DFT (LDA) run on Cr1 Mo1 O6 Sr2 (space group P4/mmm), biaxially strained by -1% in the (001) plane (remark: not the ground state) finished: unit-cell edge length a = 3.830 Å, lattice constant c = 7.689 Å, density = 6.170 g cm⁻³, average nearest-neighbor distance ⟨dNN⟩ = 2.046 Å, minimum first-shell coordination distance d_min of Mo = 1.915 Å, distance from molybdenum to the furthest atom in its first coordination sphere = 1.947 Å
rev-vdW-DF2 run on Ge2 Te5 V2 (space group P3̄m1) finished: unit-cell edge length a = 4.036 Å, lattice constant c = 16.44 Å, density = 6.338 g cm⁻³, average nearest-neighbor distance ⟨dNN⟩ = 2.822 Å
DFT-PBE run on Fe1 Mn1 Ni6 (space group P4/mmm), biaxially strained by -0.8% in the (001) plane finished: unit-cell edge length a = 4.988 Å, lattice constant c = 3.591 Å, density = 8.604 g cm⁻³, average nearest-neighbor distance ⟨dNN⟩ = 2.482 Å, minimum first-shell coordination distance d_min of Fe = 2.494 Å, distance from iron to the furthest atom in its first coordination sphere = 2.505 Å
DFT-PBE run on cubic strontium zirconium oxide (space group Pm3̄m), pressure: 7.5 GPa finished: unit-cell edge length a = 4.113 Å, density = 5.412 g cm⁻³, average nearest-neighbor distance ⟨dNN⟩ = 2.227 Å [experiment: SrZrO3 (cubic perovskite, Pm-3m) at ambient pressure: a = 4.154 Å (high-temperature phase, stable above 1360 K); SrZrO3 (cubic, Pm-3m) at ambient pressure: density = 5.48 g/cm³ (theoretical density)]
DFT-PBEsol run on Al3 B8 Mg1 (space group Pmmm), biaxially strained by +1.2% in the (001) plane finished: unit-cell edge length a = 3.305 Å, cell length b = 5.302 Å, lattice constant c = 6.019 Å, density = 3.019 g cm⁻³, average nearest-neighbor distance ⟨dNN⟩ = 1.957 Å, minimum first-shell coordination distance d_min of B = 1.730 Å
DFT-PBEsol run on Al3 Ni3 Ti1 W1 (space group R3m) finished: unit-cell edge length a = 4.144 Å, lattice constant c = 21.17 Å, density = 7.732 g cm⁻³, average nearest-neighbor distance ⟨dNN⟩ = 2.468 Å
DFT-PBE run on Cd1 Cl8 Na6 (space group Fm3̄m) finished: unit-cell edge length a = 11.41 Å, density = 2.389 g cm⁻³, average nearest-neighbor distance ⟨dNN⟩ = 2.770 Å
DFT-r2SCAN run on ordered Zr₀.₅Ti₀.₅Si (space group Pmn2₁), uniaxial strain ε = -4.5% along [010] finished: unit-cell edge length a = 3.781 Å, cell length b = 6.451 Å, lattice constant c = 5.213 Å, density = 5.100 g cm⁻³, average nearest-neighbor distance ⟨dNN⟩ = 2.536 Å, minimum first-shell coordination distance d_min of Ti = 2.564 Å
DFT-PBEsol run on Fe7 Ni1 Pt8 (space group Cmmm) finished: unit-cell edge length a = 10.75 Å, cell length b = 14.79 Å, lattice constant c = 2.683 Å, density = 15.65 g cm⁻³, average nearest-neighbor distance ⟨dNN⟩ = 2.646 Å, minimum first-shell coordination distance d_min of Pt = 2.642 Å
DFT-PBEsol run on Mn2SSe (space group R-3m), +1.5% biaxial strain in the (0001) plane finished: unit-cell edge length a = 3.713 Å, lattice constant c = 17.45 Å, density = 5.283 g cm⁻³, average nearest-neighbor distance ⟨dNN⟩ = 2.553 Å, minimum first-shell coordination distance d_min of Mn = 2.512 Å, distance from manganese to the furthest atom in its first coordination sphere = 2.674 Å
rev-vdW-DF2 run on Sb4Se3Te3 (space group C2/m) finished: unit-cell edge length a = 20.21 Å, cell length b = 4.186 Å, lattice constant c = 7.204 Å, density = 6.062 g cm⁻³, average nearest-neighbor distance ⟨dNN⟩ = 2.903 Å, lattice parameter β (conventional cell) = 95.84 deg
DFT-PBEsol run on NbSi7C8 (space group P3m1), +1.5% biaxial strain in the (0001) plane finished: unit-cell edge length a = 3.150 Å, lattice constant c = 20.61 Å, density = 3.616 g cm⁻³, average nearest-neighbor distance ⟨dNN⟩ = 1.911 Å, minimum first-shell coordination distance d_min of Si = 1.885 Å, distance from silicon to the furthest atom in its first coordination sphere = 1.919 Å
DFT-PBEsol run on Hf1 N3 Nb1 Zr1 (space group Imm2), uniaxial strain ε = +1% along [100] finished: unit-cell edge length a = 3.197 Å, cell length b = 4.457 Å, lattice constant c = 9.483 Å, density = 9.946 g cm⁻³, average nearest-neighbor distance ⟨dNN⟩ = 2.216 Å, minimum first-shell coordination distance d_min of Hf = 2.196 Å
DFT-r2SCAN run on Se5 V2 (space group I4/mmm), pressure: 4 GPa finished: unit-cell edge length a = 6.416 Å, lattice constant c = 10.64 Å, density = 3.767 g cm⁻³, average nearest-neighbor distance ⟨dNN⟩ = 2.265 Å, minimum first-shell coordination distance d_min of V = 2.199 Å, distance from vanadium to the furthest atom in its first coordination sphere = 2.315 Å
rev-vdW-DF2 run on GeS (space group Cmcm) finished: unit-cell edge length a = 3.866 Å, cell length b = 10.80 Å, lattice constant c = 3.866 Å, density = 4.307 g cm⁻³, average nearest-neighbor distance ⟨dNN⟩ = 2.387 Å, minimum nearest-neighbour distance for Ge = 2.387 Å [experiment: GeS (amorphous): density = 3.31 g/cm³ (freshly precipitated powder)]
DFT-PBE run on B5 N2 P3 (space group Imm2) finished: unit-cell edge length a = 2.972 Å, cell length b = 14.80 Å, lattice constant c = 4.218 Å, density = 3.134 g cm⁻³, average nearest-neighbor distance ⟨dNN⟩ = 1.720 Å, minimum first-shell coordination distance d_min of B = 1.590 Å
DFT-PBE run on monoclinic ZrO2 (space group P21/c), -1.5% biaxial strain in the (010) plane finished: unit-cell edge length a = 5.114 Å, cell length b = 5.308 Å, lattice constant c = 5.299 Å, density = 5.771 g cm⁻³, average nearest-neighbor distance ⟨dNN⟩ = 2.095 Å, minimum first-shell coordination distance d_min of O = 2.063 Å [experiment: ZrO2 (P21/c): a = 5.147, b = 5.205, c = 5.319 Å (powder XRD, on the paper's own axes); unstrained ZrO2 (α, monoclinic, P21/c): density = 5.68 g/cm³ (293 K)]
PBE+D3(BJ) run on α-magnesium dichloride finished: unit-cell edge length a = 3.615 Å, lattice constant c = 17.53 Å, density = 2.390 g cm⁻³, average nearest-neighbor distance ⟨dNN⟩ = 2.500 Å [experiment: a = 3.632, c = 17.795 Å, density = 2.325 g/cm³ (chloromagnesite)]
DFT-PBE run on TaNbN2 (space group P-6m2) finished: unit-cell edge length a = 2.956 Å, lattice constant c = 5.784 Å, density = 11.45 g cm⁻³, average nearest-neighbor distance ⟨dNN⟩ = 2.235 Å, minimum first-shell coordination distance d_min of N = 2.233 Å, distance from nitrogen to the furthest atom in its first coordination sphere = 2.241 Å
DFT-PBE run on ordered Ge₀.₂Si₀.₈ (space group Cm), biaxially strained by +0.5% in the (100) plane finished: unit-cell edge length a = 12.96 Å, cell length b = 3.931 Å, lattice constant c = 9.621 Å, density = 2.887 g cm⁻³, average nearest-neighbor distance ⟨dNN⟩ = 2.384 Å, minimum first-shell coordination distance d_min of Ge = 2.422 Å
DFT-r2SCAN run on Te (tellurium) (space group C2/m) finished: unit-cell edge length a = 7.637 Å, cell length b = 4.307 Å, lattice constant c = 5.965 Å, density = 6.480 g cm⁻³, average nearest-neighbor distance ⟨dNN⟩ = 3.057 Å, lattice parameter β (conventional cell) = 90.94 deg [experiment: Te (rhombic (as listed), metallic): density = 6.25 g/cm³]
DFT-PBE run on O6 Si2 Zr1 (space group C222), biaxially strained by +3% in the (001) plane finished: unit-cell edge length a = 5.367 Å, cell length b = 10.27 Å, lattice constant c = 5.804 Å, density = 2.526 g cm⁻³, average nearest-neighbor distance ⟨dNN⟩ = 1.675 Å, minimum first-shell coordination distance d_min of O = 1.638 Å
PBE+U run on spinel MnIn₂O₄ finished: unit-cell edge length a = 9.172 Å [experiment: a = 9.007 Å (powder)]
DFT-PBEsol run on ordered Sn₁.₅Ge₀.₅SiN₄ (space group Imm2), biaxially strained by -1.6% in the (010) plane finished: unit-cell edge length a = 5.880 Å, cell length b = 6.122 Å, lattice constant c = 8.357 Å, density = 6.590 g cm⁻³, average nearest-neighbor distance ⟨dNN⟩ = 1.932 Å, minimum first-shell coordination distance d_min of Si = 1.848 Å
DFT-PBEsol run on LiBO₂ (lithium metaborate) (space group P2₁/c), pressure: 6 GPa finished: unit-cell edge length a = 6.009 Å, cell length b = 4.323 Å, lattice constant c = 5.797 Å, density = 2.589 g cm⁻³, average nearest-neighbor distance ⟨dNN⟩ = 1.485 Å, minimum first-shell coordination distance d_min of B = 1.329 Å [experiment: LiBO2 (P21/c) at ambient pressure: density = 2.18 g/cm³; LiBO2 (monoclinic, infinite BO2 chains, P21/c): a = 5.853, b = 4.346 Å (single crystal, P2_1/c setting, single-crystal XRD, on the paper's own axes)]
DFT-PBEsol run on zinc-blende Sn₀.₅Ge₀.₅, pressure: 1 GPa finished: unit-cell edge length a = 6.073 Å, density = 5.675 g cm⁻³, average nearest-neighbor distance ⟨dNN⟩ = 2.630 Å, minimum first-shell coordination distance d_min of Ge = 2.630 Å, distance from germanium to the furthest atom in its first coordination sphere = 2.630 Å, volumetric strain = -1.779 %
DFT-PBEsol run on wurtzite ZnSe (space group P63mc), -0.75% biaxial strain in the (0001) plane finished: unit-cell edge length a = 3.950 Å, lattice constant c = 6.570 Å, density = 5.401 g cm⁻³, average nearest-neighbor distance ⟨dNN⟩ = 2.431 Å, minimum first-shell coordination distance d_min of Zn = 2.431 Å, distance from zinc to the furthest atom in its first coordination sphere = 2.442 Å [experiment: unstrained ZnSe (wurtzite, P63mc): a = 4.01, c = 6.54 Å, density = 5.26 g/cm³ (300 K)]
PBE+D3(BJ) run on C1 O2 Ti2 (space group I4/mmm), pressure: 6 GPa finished: unit-cell edge length a = 3.817 Å, lattice constant c = 7.798 Å, density = 4.084 g cm⁻³, average nearest-neighbor distance ⟨dNN⟩ = 2.031 Å, average distance from the O site to its 4 nearest neighbors = 2.214 Å
DFT-PBEsol run on GaAlN2 (space group Pm) finished: unit-cell edge length a = 7.455 Å, cell length b = 3.147 Å, lattice constant c = 7.457 Å, density = 4.746 g cm⁻³, average nearest-neighbor distance ⟨dNN⟩ = 1.908 Å, lattice parameter β (conventional cell) = 93.84 deg
DFT-PBEsol run on spinel zinc chromite, spin-restricted finished: unit-cell edge length a = 8.134 Å, density = 5.761 g cm⁻³, average nearest-neighbor distance ⟨dNN⟩ = 1.909 Å [experiment: ZnCr2O4 (Fd-3m): density = 5290 kg/m³, or 5.29 g/cm³; ZnCr2O4 (spinel, Fd-3m): a = 8.321 Å]
PBE+U run on Al1 Fe1 O5 Ti1 (space group Cmc2₁) finished: unit-cell edge length a = 3.741 Å, cell length b = 9.759 Å, lattice constant c = 9.745 Å
PBE+D3(BJ) run on Bi1 Sb1 Te3 (space group R3̄m), R3̄m ordered phase, 0% dissimilar pairs finished: unit-cell edge length a = 4.330 Å, lattice constant c = 60.09 Å, density = 7.286 g cm⁻³, average nearest-neighbor distance ⟨dNN⟩ = 3.071 Å